Computed values

ordered ScSe₀.₈S₀.₂ in Immm, (0 1 0) surface plane, 10.7 Å film; HSE12s; workfunction 2.94 eV
Ni₄PdFe in C2/m, (1 0 0) surface plane, 7.5 Å film; hybrid DFT (HSE06); density of states within about 0.2 eV of the Fermi energy 0.292 states/eV per atom; spin polarisation near the Fermi level -9.00 %; largest on-site spin moment 3.413 Bohr magnetons
MoTi₄N₄ in I4/m, (1 0 0) surface plane, 6.6 Å film; HISS; density of states within about 0.2 eV of the Fermi energy 0.310 states/eV per atom
GaZnBa in P6₃/mmc, neutral Zn antisite on the Ga site (Zn_Ga), 24-atom cell, from the pure elements; hybrid DFT (HSE06) (remark: doubtful: it includes the strain energy of another functional's geometry); ΔE_f 0.52 eV
TiZr₂Hf₃N₆ in P3̄m1, B dopant on a N site (B_N) (site 3 of 3), 1 in 24; r2SCAN+D3(BJ)+SOC (remark: doubtful: it includes the strain energy of another functional's geometry); substitutional energy 2.27 eV
Ge11Si5 in P1, C substituting for Ge (site 1 of 11), 1 in 44; DFT (LDA) (remark: doubtful: it includes the strain energy of another functional's geometry); substitutional energy 2.04 eV
ZnCoY₂ in Fm3̄m; DFT (LDA); density of states within about 0.4 eV of the Fermi energy 0.772 states/eV per atom
Ga₂ZnSe₂S₂ in P4̄2m; SevenNet-l3i5 (machine-learned potential); cell volume per atom 23.1 Å³/atom
NbCuO₃ in P2₁/c; DFT (r2SCAN); cell volume per atom 11.1 Å³/atom; vs expt.: NbCuO3 (C2/m): volume 13.54 Å³/atom (diffraction)
ordered Mg₀.₂Cd₀.₈Se₀.₂Te₀.₈ in Cm; DFT (PBEsol) (remark: without LO-TO splitting); highest phonon wavenumber at q = 0 (without LO–TO splitting) 261 cm^-1
Ga₆RuSr₂ in P3̄, Sn dopant on a Ga site (Sn_Ga), 1 in 18; vdW-DF2; density of states within about 0.4 eV of the Fermi energy 0.467 states/eV per atom
Hf4ZrS4Se6 in Cm; rVV10 (remark: without LO-TO splitting); highest phonon wavenumber at q = 0 (without LO–TO splitting) 297 cm^-1
Sc₂Ba₂Sb₂P in I4/mmm, neutral P antisite on the Sb site (P_Sb), 35-atom cell, from the pure elements; DFT (PBEsol); ΔE_f 0.32 eV
Cu₄MgCa₂Si₃ in C222, Y dopant on a Ca site (Y_Ca), 1 in 6; DFT (LDA) (remark: doubtful: it includes the strain energy of another functional's geometry); substitutional energy -0.86 eV
Sr3Ag9Zn2 in Immm; DFT (PBEsol); formation energy -0.18 eV per atom
HfC in P6₃/mmc; DFT (PBEsol); density of states within about 0.4 eV of the Fermi energy 0.230 states/eV per atom
OsYRa₂O₆ in Fm3̄m, Se dopant on an O site (Se_O), 1 in 18; hybrid DFT (HSE06) (remark: not the ground state); calculated widest band gap in the vicinity of the Fermi level 1.459 eV; calculated HOMO-LUMO gap 1.459 eV; net magnetic moment of the simulation cell (spin only) 8.997 Bohr magnetons; largest on-site spin moment 2.192 Bohr magnetons
ordered Ag₂Al₀.₅Ga₀.₅ in Pm; MS0 (remark: doubtful: the cell isn't fully relaxed); cell volume per atom 16.2 Å³/atom
Co₂FeCr in P4/mmm, neutral Co antisite on the Cr site (Co_Cr), 32-atom cell; r2SCAN+rVV10 (remark: doubtful: the run may have ended in a false, metastable or unconverged electronic or spin state); density of states within about 0.4 eV of the Fermi energy 1.076 states/eV per atom; spin polarisation near the Fermi level -19.67 %; net magnetic moment of the simulation cell (spin only) 44.74 Bohr magnetons; largest on-site spin moment 3.102 Bohr magnetons
PtWNb₁₄ in Cmmm; HSE03; density of states within about 0.4 eV of the Fermi energy 0.885 states/eV per atom
RuCoPbO6 in P312, neutral He interstitial, 27-atom cell; hybrid DFT (HSE06); density of states within about 0.4 eV of the Fermi energy 0.149 states/eV per atom; spin polarisation near the Fermi level 43.81 %; net magnetic moment of the simulation cell (spin only) 3.783 Bohr magnetons; largest on-site spin moment 1.012 Bohr magnetons
ZnKP in P6₃/mmc, (112̄0) surface plane, 4.0 Å film; hybrid DFT (HSE06); surface energy per unit area 0.46 J/m^2
Te in Pm3̄m, (3 1 1) surface plane, 10.5 Å film; DFT (r2SCAN); mean nearest-neighbour distance 3.009 Å; vertical distance between the film's topmost and bottommost nuclei 9.116 Å; smallest interatomic separation 2.900 Å
VCsP₂S₇ in C2, neutral missing S atom (Va_S) (site 4 of 4), 33-atom cell; DFT (PBEsol); net magnetic moment of the simulation cell (spin only) 6 Bohr magnetons; largest on-site spin moment 1.646 Bohr magnetons
La2Al4SnSi3 in Amm2; hybrid DFT (HSE06); calculated band gap 0.00 eV
Zn₂NiRh in P4/mmm, neutral Zn antisite on the Rh site (Zn_Rh), 32-atom cell, from the pure elements; r2SCAN+rVV10; ΔE_f 0.96 eV
BiGaTe₂ in R3̄m, (101̄0) surface plane, 3.8 Å film; DFT (LDA) (remark: doubtful: it includes the strain energy of another functional's geometry); surface energy per unit area 0.51 J/m^2
Al₃FeZr₃Si₂ in P6̄2m; HISS; density of states within about 0.2 eV of the Fermi energy 0.404 states/eV per atom
V3AsN in Cmcm, (110) surface, 5.9 Å film; r2SCAN+D3(BJ)-ATM; surface energy per unit area 2.21 J/m^2
PuRh3 in Pm-3m; HSE03; calculated band gap 0.00 eV; vs expt.: band gap 0 eV (AuCu3 type, metallic, no gap)
delta-Al₃Pd₂, Ir dopant on an Al site (Ir_Al) (6-fold site), 1 in 18; DFT (PBEsol); substitutional energy 2.65 eV
Ag3Ga2, (0001) film, about 11 Å thick; hybrid DFT (HSE06); workfunction 3.94 eV